Calculated properties

crystal & space group & case & experiment & functional & result \\
\hline
K2ThF6 & P-62m & - & - & r2SCAN meta-GGA & high-frequency dielectric constant ε$_{∞}$ (r2SCAN) 2.26 \\
GdPbPt$_{4}$ & F$\bar{4}$3m & - & - & r2SCAN meta-GGA & mass density 16.85 g cm⁻³; E$_{compound}$ − E$_{competing}$ phases 27 meV/atom; cohesive energy (E$_{coh}$) 5.67 eV per atom; Fermi-level density of states 0.64 per eV per atom \\
Al$_{3}$Bi$_{4}$I$_{13}$ & Pm & - & - & r2SCAN+D4 & mass density 4.73 g cm⁻³ \\
F$_{7}$KMo$_{2}$ & C2 & - & - & HSE06 hybrid DFT & calculated minimum direct energy gap 4.00 eV \\
Ca$_{5}$MgSn$_{3}$ & Imm2 & - & - & r2SCAN meta-GGA & mass density 3.14 g cm⁻³; E$_{compound}$ − E$_{competing}$ phases 63 meV/atom; cohesive energy (E$_{coh}$) 3.10 eV per atom \\
BaGe$_{3}$Ni$_{5}$ & Cmcm & - & - & r2SCAN meta-GGA & formation energy from the elements -0.40 eV per atom \\
GeSe$_{6}$Ta$_{3}$ & P6$_{3}$22 & nonmagnetic calculation & - & r2SCAN meta-GGA & mass density 8.19 g cm⁻³; cohesive energy (E$_{coh}$) 5.04 eV per atom; Fermi-level density of states 0.31 per eV per atom \\
Co$_{2}$Fe$_{6}$Ti$_{3}$Y & P3m1 & - & - & r2SCAN meta-GGA & site magnetic moment (max.) 2.63 μB; μ_0M_s 0.91 T; absolute value of the spin polarization at E$_{F}$ 29 % \\
Si$_{3}$Ti$_{2}$Zr$_{3}$ & P6$_{3}$/mcm & - & - & r2SCAN meta-GGA & atomic volume 17.5 Å³/atom \\
CrS (chromium(II) sulfide) & Pbcm & - & CrS (P63/mmc): volume = 14.81 Å³/atom (diffraction) & DFT (PBE) & atomic volume 15.2 Å³/atom \\
Br$_{2}$FK & P4/mmm & - & - & HSE06 hybrid DFT & calculated minimum direct energy gap 2.64 eV \\
BiBrPbTe$_{2}$ & Pnma & - & - & r2SCAN+rVV10 & atomic volume 33.9 Å³/atom \\